{"compound": "Ni₂AgGa₂", "space_group": "P3̄m1, No. 164", "method": "LDA (VWN)", "calculated electronic band gap [eV]": 0.00}
{"compound": "Al₄BNP₄", "space_group": "R3m, No. 160", "method": "HSE06", "calculated lowest direct band-gap energy E_dir [eV]": 1.242}
{"compound": "ZnIn3BiTe4", "space_group": "P1", "method": "r²SCAN", "remark": "without LO-TO splitting", "ω_max(Γ) [cm⁻¹]": 180}
{"compound": "TiPtAu₂", "space_group": "P4/mmm, No. 123", "method": "r²SCAN", "theoretical density [g cm⁻³]": 16.03, "average nearest-neighbor distance [angstrom]": 2.846, "a-axis length [angstrom]": 4.076, "mean distance between the gold site and the 12 closest atoms [angstrom]": 2.858}
{"compound": "Al₃N₂As", "space_group": "P6₃mc, No. 186", "method": "PBEsol", "ΔHf [eV/atom]": -0.76}
{"compound": "CaInAlCl2F4", "space_group": "C2", "method": "HSE06", "electron effective mass m* [mₑ]": 1.46}
{"compound": "HfNi5", "space_group": "Cmmm", "system": "+3% biaxial strain in the (100) plane, other dimensions held", "method": "TASK", "remark": "doubtful: the average over energy may be far from the value at the Fermi level itself, and can even change the other way", "near-Fermi-level density of states (DOS, window half-width ≈ 0.2 eV) [states/eV per atom]": 0.997}
{"compound": "Cs2Te5", "space_group": "C2/m", "method": "r²SCAN", "calculated lowest direct band-gap energy E_dir [eV]": 0.952}
{"compound": "Mn₄ZnGa₃Ge₄", "space_group": "Amm2, No. 38", "method": "MACE-MPA-0 (machine-learned potential)", "speed of sound (shear waves, polycrystal) [km/s]": 2.614, "Debye temperature from elastic wave velocities [K]": 351.2}
{"compound": "Ca6Te2S3Se", "space_group": "C2", "method": "MS0", "remark": "doubtful", "electron effective mass m* [mₑ]": 0.41}
{"compound": "Mg5ZnTe6", "space_group": "P-31m", "system": "+1% uniaxial strain along [0001]", "method": "HSE06", "average Poisson strain [%]": -0.230}
{"compound": "SrBi₂O₄", "space_group": "C2/m, No. 12", "system": "-1% uniaxial strain parallel to [001]", "method": "RS-DDH+SOC", "calculated electronic band gap [eV]": 4.06}
{"compound": "BeZn₄SeTe₄", "space_group": "Imm2, No. 44", "system": "+1.5% equibiaxial strain in (100)", "method": "PBEsol", "volume per atom [Å³/atom]": 26.1}
{"compound": "ordered In₀.₂Al₀.₈Sb", "space_group": "R3m, No. 160", "method": "PBEsol", "volume per atom [Å³/atom]": 30.2}
{"compound": "Li2NaNbSe4", "space_group": "I-42m", "method": "r²SCAN", "remark": "doubtful: it relaxed to a cell whose proportions differ from the given one's by over 8%", "volume per atom [Å³/atom]": 25.1}
{"compound": "tetrarooseveltite (bismuth(III) arsenate)", "method": "GW (G0W0@HSE06)", "calculated lowest direct band-gap energy E_dir [eV]": 5.315}
{"compound": "ordered InSe₀.₇₅S₀.₂₅", "space_group": "R3m, No. 160", "system": "1 GPa", "method": "HSE06+D3(BJ)", "minimum optical phonon frequency ω_min at the Γ point (imaginary modes negative) [cm⁻¹]": 26.62}
{"compound": "Ge2SeTe", "space_group": "R3m", "method": "LDA", "minimum optical phonon frequency ω_min at the Γ point (imaginary modes negative) [cm⁻¹]": 59.32}
{"compound": "ordered Ba₀.₅Sr₀.₅Te", "space_group": "P4/mmm, No. 123", "method": "DD-r2SCANH", "calculated lowest direct band-gap energy E_dir [eV]": 2.855}
{"compound": "ordered Cd₀.₇₅Zn₀.₂₅S₀.₇₅Se₀.₂₅", "space_group": "P3m1, No. 156", "method": "LDA+SOC", "calculated electronic band gap [eV]": 0.43}
{"compound": "Hf2TiSe3S3", "space_group": "P1", "system": "at 1.5 GPa", "method": "PET-OMAD-S+D3(BJ) (machine-learned potential)", "volume per atom [Å³/atom]": 19.7}
{"compound": "Sc8In", "space_group": "I4/mmm", "method": "r²SCAN", "minimum optical phonon frequency ω_min at the Γ point (imaginary modes negative) [cm⁻¹]": 107.8}
{"compound": "MnTiF6", "space_group": "Fm-3m", "system": "+2% uniaxial strain along [111]", "method": "PBEsol", "volume per atom [Å³/atom]": 15.5}
{"compound": "CsH2SI", "space_group": "Pmma", "method": "PBEsol", "average electronic part of the relative permittivity": 2.921, "directionally averaged long-wavelength refractive index": 1.709}
{"compound": "diamond cubic tin", "method": "PET-OMAD-S (machine-learned potential)", "volume per atom [Å³/atom]": 34.8, "experiment": "volume 34.19 Å³/atom (diffraction)"}
{"compound": "Y₃GeS₂", "space_group": "P3̄m1, No. 164", "method": "HSE06", "ΔHf [eV/atom]": -1.84}
{"compound": "Pd₅Al₃", "space_group": "Cmmm, No. 65", "method": "LDA", "volume per atom [Å³/atom]": 13.8}
{"compound": "LuSbO₄", "space_group": "C2/c, No. 15", "method": "HSE06", "highest Γ-point phonon frequency of the simulation cell [cm⁻¹]": 761.9}
{"compound": "ordered PdSe₀.₇₅S₁.₂₅", "space_group": "P3m1, No. 156", "method": "PET-OMat-S (machine-learned potential)", "remark": "doubtful: it includes the strain energy of another functional's geometry", "ΔHf [eV/atom]": -0.21}
{"compound": "beryllium selenide (BeSe)", "space_group": "P4/nmm, No. 129", "method": "r2SCAN+D3(BJ)", "volume per atom [Å³/atom]": 18.4}
{"compound": "wurtzite boron phosphide", "space_group": "P6₃mc, No. 186", "method": "r²SCAN", "ΔHf [eV/atom]": -0.48, "experiment": "BP (cubic, F-43m): formation enthalpy -0.598 eV/atom (298 K)"}
{"compound": "vanadium(III) chloride (VCl₃)", "space_group": "R3̄c, No. 167", "method": "AM05", "total magnetic moment per atom [μB per atom]": 0.50}